First-principles data

| compound | space group | case | theory | remark | result | lab value |
|---|---|---|---|---|---|---|
| fluorite-type PtAl2 | Fm-3m | -1.2% uniaxial strain along [001] | HSE12s | - | cell volume per atom 17.0 A^3/atom | unstrained PtAl2 (Fm-3m): volume = 17.20 Å³/atom (diffraction) |
| Cd4SbAsBr2 | I-4, #82 | - | r2SCAN | without LO-TO splitting | highest Γ-point phonon frequency 232 1/cm | - |
| T′-phase lanthanum cuprate | - | (001) in-plane biaxial strain of -2% | r2SCAN | - | DOS within ~0.2 eV of EF 0.100 states/eV per atom; energy relative to the unstrained structure 12.14 meV/atom; average in-plane stress (tensile positive) -6.944 GPa | - |
| Zn2WO4 | C2/c, #15 | - | HSE06 | - | calculated band-gap energy 2.08 eV | - |
| Na2ZnSiSe4 | I-42m, #121 | - | N12 | - | ΔEf -0.73 eV atom⁻¹ | - |
| TaNiGe | Pnma | - | vdW-DF-cx | - | calculated band-gap energy 0.00 eV | - |
| CsNaS | P42/mmc, #131 | - | r2SCAN | - | average electron effective mass 0.35 m0 | - |
| CaRhZn5 | P4/mmm, #123 | - | PBEsol | - | DOS within ~0.2 eV of EF 0.487 states/eV per atom | - |